MS-B86bl predicts that trigonal Ta2Si3C5 in P3m1 (-1.5% [0001] uniaxial strain) has an average DOS within approximately ±0.2 eV of the Fermi level of 0.282 states/eV per atom, an energy relative to the unstrained structure of 2.976 meV/atom and an axial stress under uniaxial loading (tensile positive) of -5.357 GPa.
DFT (PBEsol) gives Au8Sn in I4/mmm (on the lattice of Pt8Sn) (remark: doubtful) an average DOS within approximately ±0.2 eV of the Fermi level of 0.268 states/eV per atom.
r2SCAN+rVV10 predicts that rhombohedral Ca2LaO2 in R-3m has an average DOS within approximately ±0.2 eV of the Fermi level of 0.390 states/eV per atom.
r2SCAN meta-GGA predicts that orthorhombic CuPSe in Pmn2_1 has an average DOS within approximately ±0.2 eV of the Fermi level of 0.394 states/eV per atom, a direction-averaged Drude plasma frequency of 4.411 eV and a ρ_0λ averaged over transport directions of 15.74 10⁻¹⁶ Ω m².
LDA (VWN) predicts that tetragonal Ta2Si in I4/mcm (+2.4% [100] uniaxial strain) has an average DOS within approximately ±0.2 eV of the Fermi level of 0.568 states/eV per atom.
revTPSS predicts that tetragonal ScZr3Al2 in P-4m2 has an average DOS within approximately ±0.2 eV of the Fermi level of 0.821 states/eV per atom.
WC gives rhombohedral CaAuZn2 in R3m an average DOS within approximately ±0.2 eV of the Fermi level of 0.464 states/eV per atom and an average Fermi velocity of 7.259 10⁵ m/s.
SCAN gives trigonal TaW2MoP4 in P3m1 an average DOS within approximately ±0.2 eV of the Fermi level of 0.409 states/eV per atom.
DFT (PBEsol) predicts that trigonal V3TiC2Ge2 in P3m1 (remark: doubtful) has an average DOS within approximately ±0.2 eV of the Fermi level of 0.608 states/eV per atom.
HSE06 hybrid DFT gives rhombohedral Rb4SnP2 in R-3m an average DOS within approximately ±0.2 eV of the Fermi level of 0.878 states/eV per atom, a G_VRH of 6.14 GPa, an isotropic Young's modulus in the Voigt–Reuss–Hill (VRH) scheme of 15.40 GPa, an elastic tensor component C11 of 23.63 GPa, an elastic tensor component C12 of 9.62 GPa and an elastic tensor component C13 of 5.04 GPa.
When unstrained SrRuO3 (Pnma) is measured, the ordered moment is 1.4 μB (for Ru, neutron powder diffraction). TASK predicts that SrRuO3 in I4/mcm (+1% biaxial strain in the (110) plane) has an average DOS within approximately ±0.2 eV of the Fermi level of 0.274 states/eV per atom, a spin polarization near E_F of -69.04 % and a largest local magnetic moment (spin contribution) of 1.604 Bohr magnetons.
vdW-DF-cx predicts that tetragonal Pd5Au2Cu in I4/mmm (remark: doubtful) has an average DOS within approximately ±0.2 eV of the Fermi level of 0.925 states/eV per atom.
r2SCAN meta-GGA gives CdY3N in Pm-3m an average DOS within approximately ±0.2 eV of the Fermi level of 0.654 states/eV per atom, a G_VRH of 64.91 GPa, an isotropic Young's modulus in the Voigt–Reuss–Hill (VRH) scheme of 155.7 GPa, an elastic tensor component C11 of 170.1 GPa, an elastic tensor component C12 of 44.26 GPa and an elastic tensor component C44 of 66.29 GPa.
DFT-LDA predicts that TiBiS2 in P-6m2 (+5.4% shear strain between [11-20] and [0001]) has an average DOS within approximately ±0.2 eV of the Fermi level of 0.696 states/eV per atom, an average Fermi velocity of 4.266 10⁵ m/s, a largest local magnetic moment (spin contribution) of 0.000 Bohr magnetons, an energy relative to the unstrained structure of 1.389 meV/atom and a τ_shear of 0.427 GPa.
PBEsol+SOC gives tetragonal BaLaCoO4 in I4mm an average DOS within approximately ±0.2 eV of the Fermi level of 0.384 states/eV per atom, a largest local magnetic moment (spin contribution) of 1.966 Bohr magnetons and a maximum on-site orbital magnetic moment (absolute value) of 0.069 Bohr magnetons.
vdW-DF-cx predicts that rhombohedral TiTa2VC3 in R3m has an average DOS within approximately ±0.2 eV of the Fermi level of 0.625 states/eV per atom.